First-principles data

| compound | symmetry | case | method | remark | mean atomic volume [Å³/atom] | observed |
|---|---|---|---|---|---|---|
| potassium sulfhydrate | R3m | - | optPBE-vdW | - | 23.4 | - |
| ordered MgSi₀.₅Ge₀.₅P₀.₅Sb₁.₅ | P1 | - | r2SCAN | - | 28.1 | - |
| Ta₅Ru₃ | Cmmm | - | PBEsol | - | 15.9 | - |
| TaNS | R3̄m | - | rev-vdW-DF2 | - | 15.5 | - |
| InGeGaTe₃ | I4mm | - | HSE06 | - | 27.9 | - |
| Gd₃ScO | Pm3̄m | biaxial ε∥ = -1.2%, (001) plane | HISS | not the ground state | 24.4 | - |
| NbTi₂AlB | P4/mmm | - | HSEsol | - | 15.2 | - |
| CsCdCuSe2 | Cmme | - | PBEsol | - | 28.5 | - |
| As₄Te₃SeCl₄ | P1 | - | PET-OMat-S+D3(BJ) (machine-learned potential) | - | 26.3 | - |
| CsCl-type potassium hydride | Pm3̄m | biaxial ε∥ = -1.2%, (001) plane | r²SCAN+D4 | - | 18.3 | unstrained KH (Fm-3m): volume = 23.15 Å³/atom (diffraction) |
| TiNbCu₆ | P4/mmm | - | HSE06 | - | 13.1 | - |
| ordered In₀.₅Al₀.₅P₀.₂₅As₀.₇₅ | P3m1 | - | PET-OMAD-S (machine-learned potential) | - | 24.8 | - |
| MgCaTe₂ | P4/mmm | - | r2SCAN | - | 29.7 | - |
| Ga₂Al₃As₄N | R3m | - | PET-OMat-S (machine-learned potential) | - | 20.8 | - |
| Sc₂InN₃ | P3̄m1 | +1% [0001] uniaxial strain | r2SCAN | - | 11.9 | - |
| Na₃InCl₆ | R3̄ | - | PBEsol | - | 25.2 | - |
| Pb₃CdSnS₅ | R3m | +0.5% [0001] uniaxial strain | PET-OMat-S (machine-learned potential) | - | 25.4 | - |
| Hg2SnGeP4 | I-4 | - | r2SCAN | - | 23.9 | - |
| LiSeAsS | Pm | - | vdW-DF2 | - | 23.7 | - |
| Ta₃W₂Co | P4/mmm | - | PBEsol | - | 15.7 | - |
| ordered Mg₀.₂₅Zn₀.₇₅O | R3̄m | - | PBEsol | - | 9.6 | - |
| ordered AlP₀.₇₅As₀.₂₅ | I4̄2m | +1.2% [001] uniaxial strain | GFN1-xTB (tight binding) | - | 21.5 | - |
| K4GaBr5 | I4 | +1% biaxial strain in the (001) plane | r2SCAN | - | 35.9 | - |
| ordered K₀.₅Na₀.₅AlSi | P4mm | - | LDA | - | 21.9 | - |